- beta-MgMoO$_{4}$ [No. 12], tungsten atom occupying a molybdenum lattice site (site 2 of 2), substituted fraction x = 1/4: HSE06 calculated widest DOS gap near the Fermi level E$_{F}$ 5.440 eV, calculated HOMO-LUMO energy gap ΔE$_{HL}$ 5.440 eV [expt.: undoped MgMoO4 (C2/m): band gap = 4.97 eV (single crystal, optical absorption edge)]
- monoclinic Na$_{2}$CdSnO$_{4}$ [No. 10]: HSE06 calculated widest DOS gap near the Fermi level E$_{F}$ 2.807 eV, calculated HOMO-LUMO energy gap ΔE$_{HL}$ 2.807 eV
- orthorhombic CuC$_{2}$N$_{3}$ [No. 63], scandium atom occupying a copper lattice site, 25% Sc doping: r²SCAN+D3(BJ) calculated widest DOS gap near the Fermi level E$_{F}$ 0.980 eV, calculated HOMO-LUMO energy gap ΔE$_{HL}$ 0.000 eV
- chalcopyrite AgGaS$_{2}$ [No. 122], palladium atom occupying a silver lattice site, 12.5% Pd doping: r²SCAN+rVV10 calculated widest DOS gap near the Fermi level E$_{F}$ 0.530 eV, calculated HOMO-LUMO energy gap ΔE$_{HL}$ 0.530 eV [expt.: undoped AgGaS2 (chalcopyrite, I-42d): band gap = 2.63 eV (direct)]